Formula	Symmetry	System	Functional	Remark	Result	lab value
(110) N2 V1 Zr2 surface	C2/m, #12	film thickness 8.2 Å	LDA	-	E_vac − EF 2.45 eV	-
(11-20) Co1 Cu3 Ni1 surface	R3m, #160	film thickness 5.0 Å	AM05	-	computed bandgap energy 0.00 eV	-
(010) As2 In5 N1 P2 surface	Cm, #8	film thickness 8.2 Å	r²SCAN	-	mean nearest-neighbour distance 2.388 Å; film thickness t from the outermost nuclear positions 6.945 Å; shortest interatomic distance 2.084 Å	-
(100) Al5 Sc2 Zr1 surface	I4/mmm, #139	film thickness 10.2 Å	optB88-vdW	-	DOS within ~0.2 eV of EF 0.598 states/eV per atom	-
Ti3MoAl2	P-3m1	(11-20) surface, 8.9 Å film	r²SCAN	-	surface energy per unit area 2.30 J m-2	-
ordered Sn0.5Si0.5O2	Cmmm, #65	S-on-O substitution (S_O) (3-fold site), sublattice concentration 1/16	MACE-MPA-0+D3(BJ) (machine-learned potential)	-	energy of substitution 4.38 eV	-
(100) Co4 Sb2 Sc1 surface	P4_2/mnm, #136	film thickness 3.6 Å	HSE06	-	DOS within ~0.2 eV of EF 0.322 states/eV per atom; DOS spin polarization near EF -36.36 %; highest spin magnetic moment among all atomic sites 2.114 μ_B	-
C1 Ga1 Ti6	R-3, #148	P-on-C substitution (P_C), sublattice concentration 1/4	LDA	-	DOS within ~0.4 eV of EF 1.126 states/eV per atom	-
Al1 B1 N1 P1	P3m1	Zn atom occupying a B lattice site, 1 in 9	DSH	-	computed highest occupied to lowest unoccupied eigenvalue gap 0.000 eV	-
(100) Ge surface	P4_2/mnm, #136	11.2-Å-thick slab passivated with hydrogen	HSE06	-	E_vac − E_CBM 3.24 eV	-
antifluorite Mg2Si	-	Zr-on-Mg substitution (Zr_Mg), with 2.5% zirconium	PBEsol	-	computed widest DOS gap near the Fermi level EF 0.262 eV; computed highest occupied to lowest unoccupied eigenvalue gap 0.000 eV	undoped Mg2Si (Fm-3m): band gap = 0.77 eV (extrapolated to 0 K)
KNiCl3	C2/m	-	SevenNet-0 (machine-learned potential)	doubtful: it relaxed to a cell whose proportions differ from the given one's by over 8%	volume per atom 29.0 A^3/atom	KNiCl3 (P63cm): volume = 23.80 Å³/atom (diffraction)
Mg1 Ni1 Pd1 Sc1	F-43m, #216	neutral Pd antisite on the Sc site (Pd_Sc), calculated in a cell of 32 atoms	PBEsol	-	DOS within ~0.4 eV of EF 0.574 states/eV per atom	-
Ba2TiSe4	-	(100) film, about 7 Å thick (on the ordered crystal's own axes), with S for the outermost Se	HISS	-	computed bandgap energy 0.79 eV	-
Ge6Si5C	Pmm2	Al substituting for Si (site 2 of 5), 1 in 20	r2SCAN+SOC	-	DOS within ~0.4 eV of EF 0.087 states/eV per atom	-
MgAl2O4 spinel	Fd-3m, #227	Ti-on-Al substitution (Ti_Al), sublattice concentration 1/16	HSE06	doubtful: it includes the strain energy of another functional's geometry	energy of substitution 0.86 eV	-
Rh2 Ti1	-	(010) surface slab, thickness: approx. 8 Å	HSE06	-	computed bandgap energy 0.00 eV	-
Al4 As1 In2 Sb5	P1, #1	neutral Al-site vacancy (V_Al) (site 3 of 4), calculated in a cell of 24 atoms	r²SCAN	-	avg. 1NN radial relaxation around the defect (+ outward, − inward) -0.206 Å; greatest distance moved by any host atom 0.314 Å	-
YHo2Cs3Se6	C2/m	-	HSE06	not the ground state; doubtful: it includes the strain energy of another functional's geometry	mixing energy relative to HoCsSe2 and YCsSe2 in the R-3m structure 8.578 meV/atom	-
As2Se3	C2/m	Mn substituting for As (6-fold site), 1 in 12	GW (G₀W₀@r2SCAN)	doubtful	computed widest DOS gap near the Fermi level EF 0.503 eV	undoped As2Se3 (amorphous): optical gap = 1.76 eV (Tauc plot)
ScCuAgAl3	P63/mmc	-	WC	-	DOS within ~0.4 eV of EF 0.321 states/eV per atom	-
AlB6N7	C2	neutral Al vacancy, 56-atom cell, from the pure elements	mBEEF	doubtful: it includes the strain energy of another functional's geometry	ΔEf 6.53 eV	-
antiperovskite Sr3SnO	Pm-3m	Y substituting for Sr, 1 in 21	PBEsol	-	computed highest occupied to lowest unoccupied eigenvalue gap 0.000 eV	-
Mn2AlB2 MAB phase	-	Mg-on-Al substitution (Mg_Al), sublattice concentration 1/5	PET-OMat-S (machine-learned potential)	-	energy of substitution 1.03 eV	-